Calculated properties

Calculations on Ga₂Mg₄N (space group I4₁/amd, no. 141) with DFT-PBEsol yield a volume of 16.1 Å³ per atom.
With DFT-PBEsol, we obtain for CoIr₂PdY₂ (space group C2/m, no. 12) (remark: not the ground state) a formation energy of -0.64 eV per atom.
Calculations on MgPbSe₂ (space group Cm, no. 8) with M06-2X yield a computed band gap of 3.95 eV.
Calculations on AlCo₂SbTa₂ (space group I4̄2d, no. 122) with SevenNet-0 (machine-learned potential) yield a volume of 16.8 Å³ per atom.
Calculations on Cr3Si-type triniobium aluminide (3 GPa) with PBEsol+DMFT yield a largest lasting moment of a d shell in the paramagnet of 0.196 μB, a largest instantaneous moment of a d shell of 1.742 μB and a mass enhancement of the quasiparticles of 1.130.
Calculations on Cu₇Fe (space group Fm3̄m, no. 225) with DFT-HSE06 (remark: not the ground state) yield a formation energy of 0.13 eV per atom.
Calculations on Na₃NbS₂Se₂ (space group Cmm2, no. 35) (at the lattice parameters of Ag₃NbS₂Se₂) with DFT-PBEsol yield a computed smallest direct gap of 2.381 eV.
Calculations on MnO₄TiV (space group Cm, no. 8) ((010) in-plane biaxial strain of +1.6%) with DFT-PBEsol yield a longest distance from O to its first shell of neighbours of 2.136 Å and a strain normal to the (010) plane of -1.190 %.
With EAM (force field), we obtain for AuPt₄Ti₅ (space group P4/mmm, no. 123) a bulk modulus of 146 GPa.
Calculations on WCu12 (space group Im-3) with DFT-PBEsol yield a formation energy of 0.29 eV per atom.
Calculations on ordered In₀.₇₅Ga₀.₂₅Sb (space group P4̄m2, no. 115) with DFT-r2SCAN yield a lattice constant a of 4.558 Å, a lattice constant c of 12.95 Å, a density of 5.563 g/cm³ and a mean distance to the nearest neighbour of 2.780 Å.
Calculations on Co₂Ga₃Ni (space group P4/mmm, no. 123) with DFT-PBEsol yield a formation energy of -0.36 eV per atom.
Calculations on F₃InNi (space group Pm3̄m, no. 221) with DFT-r2SCAN yield a hole mass (harmonic mean over directions) of 1.456 m_e and a largest spin moment on one atom of 1.732 μB.
Calculations on cubic GeTe (space group Fm-3m) with SCAN yield a volume of 26.2 Å³ per atom. Experimentally, it has a volume of 26.81 Å³/atom (diffraction).
With DFT-r2SCAN, we obtain for Ag₂CdSe₄Sn (space group Fmm2, no. 42) a lattice constant a of 8.502 Å, a lattice constant b of 8.502 Å, a lattice constant c of 12.41 Å, a density of 5.648 g/cm³ and a mean distance to the nearest neighbour of 2.598 Å. Experiment gives Ag2CdSe4Sn (orthorhombic, Cmc21) a density of 5.821 g/cm³ (calculated from X-ray cell).
With DFT-HSE06, we obtain for CoCuO₄ (space group I4₁md, no. 109) a density of states within about 0.4 eV of the Fermi level of 0.077 states/eV per atom, a spin polarisation near the Fermi level of 49.04 % and a largest spin moment on one atom of 0.940 μB.
With DFT-HSE06, we obtain for CaGe₃Mn₃O₁₂Si (space group R3̄, no. 148) (at the lattice parameters of CaCu₃SiGe₃O₁₂) a magnetic moment of 0.75 μB per atom.
With PBEsol+SOC, we obtain for Co6InO8 (space group Fm-3m) a magnetic moment of 0.47 μB per atom.
Calculations on ClHTl₂ (space group P4/mmm, no. 123) with DFT (LDA) (remark: without LO-TO splitting) yield a highest zone-center phonon of 153 cm⁻¹.
Calculations on Zr4RuGa (space group P4/mcc) with PET-OMat-S (machine-learned potential) yield a lowest optical phonon at the zone centre (negative if imaginary) of 42.50 cm⁻¹.
Calculations on Ba₂MnO₈P₂ (space group C2/m, no. 12) ((001) in-plane biaxial strain of -1.6%) with DFT-PBEsol yield a largest spin moment on one atom of 4.155 μB, an energy relative to the unstrained cell of 3.974 meV/atom and a mean in-plane stress, positive in tension of -2.533 GPa.
With MGGAC, we obtain for CaN₂Sn (space group P4/nmm, no. 129) (remark: doubtful) a hole mass (harmonic mean over directions) of 0.688 m_e.
Calculations on Co2Pt2Ni3 (space group Cm) with DFT-r2SCAN yield a volume of 12.2 Å³ per atom.
With DFT-r2SCAN, we obtain for PdSe (space group Fm-3m) (remark: doubtful: it includes the strain energy of another functional's geometry) an energy relative to the R-3m structure of -18.25 meV/atom.